Simulation summary

V2WTe6 (C2/m, monoclinic) was studied in r2SCAN+rVV10, where its largest sphere-integrated spin magnetisation equals 1.44 Bohr magnetons.
K2AcNpS4 (P2/m, monoclinic) was studied in r2SCAN+rVV10, where its largest sphere-integrated spin magnetisation equals 3.69 Bohr magnetons.
Within r2SCAN+U, Cu3B7O13Br (F-43c, cubic) is found to have a largest sphere-integrated spin magnetisation of 0.77 Bohr magnetons, a mean spin-splitting energy over the uppermost 1 eV of the occupied bands of 0.001 eV, a splitting between spin-up and spin-down bands averaged over the bottom 1 eV of empty states of 0.00 eV and a min E(other magnetic orders) − min E(altermagnetic orders) of 1.8 meV per magnetic atom.
Within r2SCAN+rVV10, Hg2RuF6 (C2/m) is found to have a largest sphere-integrated spin magnetisation of 1.46 Bohr magnetons.
CaFe6Ga6 (Immm) was studied in r2SCAN meta-GGA, where its largest sphere-integrated spin magnetisation equals 2.51 Bohr magnetons and its min E(other magnetic orders) − min E(altermagnetic orders) equals -99 meV per magnetic atom.
Within r2SCAN+U, Mg3Fe4V6O24 (P-1, triclinic) is found to have a largest sphere-integrated spin magnetisation of 3.96 Bohr magnetons.
Mn3CoP4 (Pm) was studied in r2SCAN meta-GGA, where its largest sphere-integrated spin magnetisation equals 2.36 Bohr magnetons.
Within r2SCAN+U, YVO3 (P63cm) is found to have a largest sphere-integrated spin magnetisation of 1.44 Bohr magnetons, a mean spin-splitting energy over the uppermost 1 eV of the occupied bands of 0.023 eV, a splitting between spin-up and spin-down bands averaged over the bottom 1 eV of empty states of 0.019 eV and a min E(other magnetic orders) − min E(altermagnetic orders) of 0.0 meV per magnetic atom. Measurements on YVO3 (distorted perovskite, below 71 K, Pnma) find an ordered moment of 1.6 μB (for V, neutron scattering).
Sr2CoPtN (P4/mmm) was studied in r2SCAN meta-GGA, where its largest sphere-integrated spin magnetisation equals 1.40 Bohr magnetons.
La2MnAlS6 (P21/c, monoclinic) was studied in r2SCAN meta-GGA, where its largest sphere-integrated spin magnetisation equals 3.67 Bohr magnetons and its min E(other magnetic orders) − min E(altermagnetic orders) equals -8.6 meV per magnetic atom.
FeNi8Si2 (Immm, orthorhombic) was studied in r2SCAN meta-GGA, where its largest sphere-integrated spin magnetisation equals 3.15 Bohr magnetons.
Within r2SCAN meta-GGA, Sc6ReO12 (R-3, rhombohedral) is found to have a largest sphere-integrated spin magnetisation of 0.44 Bohr magnetons.
Ni(NH3)2Cl2 (diamminenickel(II) chloride) (C2/m, monoclinic) was studied in r2SCAN+U+rVV10, where its largest sphere-integrated spin magnetisation equals 1.65 Bohr magnetons.
Within r2SCAN+rVV10, Cs2KUS4 (P2/m, monoclinic) is found to have a largest sphere-integrated spin magnetisation of 1.18 Bohr magnetons.
Within r2SCAN+U+rVV10, beta-titanium tribromide (P63/mcm, hexagonal) is found to have a largest sphere-integrated spin magnetisation of 0.80 Bohr magnetons and a min E(other magnetic orders) − min E(altermagnetic orders) of -0.2 meV per magnetic atom.
cobaltomenite (CoSeO3·2H2O) was studied in r2SCAN+U, where its largest sphere-integrated spin magnetisation equals 2.62 Bohr magnetons and its min E(other magnetic orders) − min E(altermagnetic orders) equals -1.4 meV per magnetic atom.
Ba2NiPoO6 (C2/m, monoclinic) was studied in r2SCAN+U, where its largest sphere-integrated spin magnetisation equals 1.65 Bohr magnetons.
Within r2SCAN+rVV10, C8H9BCuF6N4 (P4/nbm, tetragonal) is found to have a largest sphere-integrated spin magnetisation of 0.66 Bohr magnetons.
Within r2SCAN+U, CaMo2O4 (Pmmn) is found to have a largest sphere-integrated spin magnetisation of 1.67 Bohr magnetons, a mean spin-splitting energy over the uppermost 1 eV of the occupied bands of 0.006 eV, a splitting between spin-up and spin-down bands averaged over the bottom 1 eV of empty states of 0.009 eV and a min E(other magnetic orders) − min E(altermagnetic orders) of 0.5 meV per magnetic atom.
geminite (CuHAsO4·H2O) was studied in r2SCAN+U+rVV10, where its largest sphere-integrated spin magnetisation equals 0.76 Bohr magnetons.
CeAg2Si2 (I4/mmm, tetragonal) was studied in r2SCAN meta-GGA, where its largest sphere-integrated spin magnetisation equals 0.92 Bohr magnetons. As measured, it has an ordered moment of 0.93 μB (for Ce).
Within r2SCAN meta-GGA, FeIr (I41/amd) is found to have a largest sphere-integrated spin magnetisation of 3.05 Bohr magnetons.
Ti2FeGa (P4/mmm, tetragonal) was studied in r2SCAN meta-GGA, where its largest sphere-integrated spin magnetisation equals 1.99 Bohr magnetons.
FeAuSb4 (P21/c, monoclinic) was studied in r2SCAN meta-GGA, where its largest sphere-integrated spin magnetisation equals 2.05 Bohr magnetons and its min E(other magnetic orders) − min E(altermagnetic orders) equals -15 meV per magnetic atom.
Within r2SCAN meta-GGA, BaFe2In9 (P6/mmm, hexagonal) is found to have a largest sphere-integrated spin magnetisation of 2.33 Bohr magnetons.
CsCrUO6 (P21/c, monoclinic) was studied in r2SCAN+U, where its largest sphere-integrated spin magnetisation equals 0.80 Bohr magnetons, its mean spin-splitting energy over the uppermost 1 eV of the occupied bands equals 0.010 eV, its splitting between spin-up and spin-down bands averaged over the bottom 1 eV of empty states equals 0.007 eV and its min E(other magnetic orders) − min E(altermagnetic orders) equals 0.0 meV per magnetic atom.
Within r2SCAN meta-GGA, CoFeN2 (R3m, rhombohedral) is found to have a largest sphere-integrated spin magnetisation of 2.68 Bohr magnetons.
Within r2SCAN meta-GGA, Mg2MnB6 (Pbam, orthorhombic) is found to have a largest sphere-integrated spin magnetisation of 2.18 Bohr magnetons and a min E(other magnetic orders) − min E(altermagnetic orders) of -56 meV per magnetic atom.
Within r2SCAN+U, Ca2AlVO5 (Cm, monoclinic) is found to have a largest sphere-integrated spin magnetisation of 1.45 Bohr magnetons and a min E(other magnetic orders) − min E(altermagnetic orders) of -13 meV per magnetic atom.
LiTl3V2Cl9 (C2/m, monoclinic) was studied in r2SCAN+U, where its largest sphere-integrated spin magnetisation equals 2.12 Bohr magnetons.
O'3-NaNiO2 (C2/m) was studied in r2SCAN+U, where its largest sphere-integrated spin magnetisation equals 0.99 Bohr magnetons. Experimentally, NaNiO2 (C2/m) has an ordered moment of 1 μB (monoclinic Jahn-Teller distorted layered structure, powder, for Ni, neutron diffraction).
Within r2SCAN meta-GGA, WCrP2 (Imm2) is found to have a largest sphere-integrated spin magnetisation of 2.10 Bohr magnetons.